PET-OMat-S (machine-learned potential) predicts that rhombohedral CaGeN2 in R-3m has an average volume per atom of 18.1 Å³/atom.

DFT-PBEsol gives layered LiCoO2 in R-3m an average volume per atom of 7.9 Å³/atom. In experiments on LiCoO2 (R-3m), the volume is 8.06 Å³/atom (diffraction).

DFT (LDA) gives tetragonal GaAlP2 in P-4m2 (biaxially strained by +3.6% in the (110) plane) an average volume per atom of 20.6 Å³/atom.

DFT-PBEsol gives tetragonal Li2ZnCdAs2 in P-4m2 an average volume per atom of 18.6 Å³/atom.

DFT-PBEsol predicts that trigonal IrRhCu2 in P3m1 has an average volume per atom of 12.8 Å³/atom.

DFT (LDA) predicts that cubic Pd in Fm-3m has an average volume per atom of 14.1 Å³/atom. As measured, Pd (Fm-3m) has a volume of 14.71 Å³/atom (diffraction).

DFT-PBEsol gives trigonal GaAlBAs3 in P3m1 (biaxially strained by +3% in the (11-20) plane) an average volume per atom of 20.6 Å³/atom.

PET-OMAD-S (machine-learned potential) gives cubic Mg4Ag4Sb3As in P-43m an average volume per atom of 21.9 Å³/atom.

DFT (r2SCAN) predicts that epsilon-Ti2N in P42/mnm (+3.6% biaxial strain in the (001) plane) has an average volume per atom of 13.0 Å³/atom. Experiment gives unstrained Ti2N (P42/mnm) a volume of 12.37 Å³/atom (diffraction).

PET-OMAD-S (machine-learned potential) gives moissanite-6H (SiC) (+0.8% [0001] uniaxial strain) an average volume per atom of 10.4 Å³/atom. In the lab, unstrained SiC (6-layer polytype, P63mc) shows a volume of 10.36 Å³/atom (diffraction).

PBE+SOC predicts that rhombohedral Sb in R-3m (at 1 GPa) has an average volume per atom of 31.2 Å³/atom. Experiment gives Sb (R-3m) at ambient pressure a volume of 29.96 Å³/atom (4 K, diffraction).

DFT-PBEsol predicts that hexagonal HfNbN2 in P-6m2 has an average volume per atom of 10.9 Å³/atom.

DFT-PBEsol predicts that tetragonal SnO2 in I-42d has an average volume per atom of 22.0 Å³/atom. As measured, SnO2 (P42/mnm) has a volume of 11.92 Å³/atom (diffraction).

PET-MAD-S 1.6 (machine-learned potential) gives CsCl-type MgY an average volume per atom of 27.8 Å³/atom. In the lab, it shows a volume of 27.65 Å³/atom (diffraction).

SevenNet-l3i5 (machine-learned potential) predicts that rhombohedral MgZnSe2 in R-3m has an average volume per atom of 20.2 Å³/atom.

PET-OMat-S (machine-learned potential) predicts that fluorite-type AuIn2 (under an applied pressure of 2 GPa) has an average volume per atom of 23.7 Å³/atom. In experiments on AuIn2 (Fm-3m) at ambient pressure, the volume is 22.91 Å³/atom (diffraction).

PET-OMat-S (machine-learned potential) gives vacancy-ordered double perovskite Rb2SnBr6 in Fm-3m an average volume per atom of 37.3 Å³/atom.

SCAN predicts that rhombohedral InBNSb in R3m has an average volume per atom of 17.3 Å³/atom.

DFT-PBE gives rhombohedral GaScN2 in R3m an average volume per atom of 13.4 Å³/atom.

DFT-PBE predicts that B1 HfN has an average volume per atom of 11.7 Å³/atom. Measurements on it find a volume of 11.53 Å³/atom (diffraction).

DFT-PBEsol predicts that zinc-blende GaP in F-43m (biaxially strained by -0.5% in the (001) plane) has an average volume per atom of 20.0 Å³/atom. As measured, unstrained GaP (F-43m) has a volume of 20.24 Å³/atom (diffraction).

DFT-PBEsol gives rock-salt SrO an average volume per atom of 16.9 Å³/atom. In the lab, it shows a volume of 17.19 Å³/atom (298 K, diffraction).

DFT (r2SCAN) predicts that AgInTe2 chalcopyrite has an average volume per atom of 33.9 Å³/atom. Measurements on it find a volume of 33.02 Å³/atom (diffraction).

DFT-PBE predicts that tetragonal ZrGa3 in I4/mmm has an average volume per atom of 17.6 Å³/atom. In experiments on ZrGa3 (I4/mmm), the volume is 17.21 Å³/atom (diffraction).